Calculated properties

H1 Mn2 O6 Sc1 (Cm) by derived from a Pourbaix diagram (r2SCAN+rVV10, with tabulated energies of ions and oxides) => maximum Pourbaix decomposition energy per Mn atom at pH 14 from 0.6 to 1.5 V 0.49 eV